Computed values

- Ni9Ti8Si2 in P-6m2, No. 187: r²SCAN calculated band gap 0.0 eV
- LiLaB2O5 in C2221: DD-r²SCANH with spin-orbit coupling calculated band gap 8.6 eV
- WCl4 in C2/m: HSE calculated band gap 1.1 eV
- AlBe2F7 in R-3, No. 148: DD-r²SCANH calculated band gap 15.3 eV
- HgHfP2O8 in C2/m, No. 12: HSE calculated band gap 5.1 eV
- CsCl-type AuCs in Pm-3m, No. 221: HSE calculated band gap 1.2 eV; vs experimental value: optical gap 2.6 eV (optical absorption)
- cubic CsPbCl3 in Pm-3m: an optimally tuned hybrid with spin-orbit coupling calculated band gap 2.3 eV
- Mn2LiCsAs2 in P4mm, No. 99: r²SCAN+rVV10 calculated band gap 0.6 eV
- TlBi2CuTe4 in Cmc21: HSE calculated band gap 0.8 eV
- CrLa2O6 in C2/c, No. 15: HSE calculated band gap 3.3 eV; vs experimental value: band gap 2.39 eV (powder, diffuse reflectance absorption edge)
- PdCs2O2 in C2/m, No. 12, ISPIN = 1: r²SCAN+rVV10 calculated band gap 1.1 eV
- InHfB in P-3m1, No. 164, ISPIN = 1: r²SCAN calculated band gap 0.0 eV